Simulation summary

Crystal; Symmetry; System; Theory; Remark; Net magnetic moment [μB/atom]; expt.
Gd2BaO3; C2/m, #12; -; PBEsol; -; 0.00; -
Zn2MnBa2As2O2; I4/mmm, #139; +0.5% (001) biaxial strain; PBEsol; -; 0.52; -
Gd3YO; Pm-3m; at 0.5 GPa; HSE06; -; 4.96; -
MnSr2O4; I4/mmm, #139; -; r2SCAN-L; not the ground state; 0.43; -
Mn2FePb; F-43m; -; r2SCAN+rVV10; not the ground state; 2.53; -
CuNi; Pm-3m, #221; -; HISS; -; 0.35; -
Au8CrZr; P4/m, #83; -; WC; -; 0.34; -
IrLa6O12; R-3, #148; -; PBEsol+SOC; -; 0.14; -
InGeCrF6; P3, #143; -; PBEsol+SOC; -; 0.33; -
AlNi2Mn; Fm-3m, #225; -; r2SCAN+rVV10; -; 1.21; -
NiPt3; Pm-3m; on the lattice of TaPt3; LDA; -; 0.32; -
NiCoFe3; Cmcm, #63; -; vdW-DF-cx; -; 1.92; -
InVSbF6; P3, #143; -1% (0001) biaxial strain; rVV10; -; 0.33; -
MoAu3; Pmmn; -; r²SCAN; -; 0.65; -
As2CuO4; P4/ncc; -; mBEEF; not the ground state; 0.14; As2CuO4 (tetragonal trippkeite (schafarzikite type), P42/mbc): saturation moment per atom = 0.15 μB (1.85 K, SQUID magnetization)
Mn3BeTe4; P3m1, #156; -; r²SCAN; not the ground state; 1.88; -
CoV; Pm-3m, #221; -; r2SCAN+SOC; -; 0.98; -
D022-Mn3Ga; I4/mmm; -1% uniaxial strain along [001]; optB88-vdW; -; 0.44; unstrained Mn3Ga (tetragonal D0_22, I4/mmm): saturation moment per atom = 0.25 μB (approximate value)
Co2YMg2; I4/mmm, #139; -; r2SCAN+SOC; -; 0.52; -
PtCo3N; Pm-3m, #221; -; OFR2; -; 1.01; -
NbCrSr2O6; C2/m, #12; -; HSE06; not the ground state; 0.30; -
Ti2WS5Te; P3m1, #156; -; LDA; -; 0.02; -
ThCr2Si2-type Ir2GdSi2; -; -2% (001) biaxial strain; HSE06; -; 0.00; -
Ag3CrTe4; P-43m, #215; -; PBEsol+SOC; -; 0.16; -
CrRu2Pb; R-3m; -; r²SCAN; -; 0.00; -
WNiO4; P2/c, #13; +1.5% (010) biaxial strain; HSE06; not the ground state; 0.33; -
BiOsBa2O6; R-3, #148; under 1.5 GPa pressure; r2SCAN+SOC; not the ground state; 0.29; -
EuGe2; I4/mmm; -; HSE12s; -; 2.35; -
Bi2FeBa3O9; P-3m1, #164; under 1.5 GPa pressure; r²SCAN; -; 0.30; -
RhCo3; Pm-3m, #221; -; LDA; -; 1.37; -
SnZnCo2; Fm-3m, #225; -; rMGGAC; doubtful: the run may have ended in a false, metastable or unconverged electronic or spin state; 0.27; -
IrBaF6; R-3m, #166; -; PBEsol; -; 0.12; -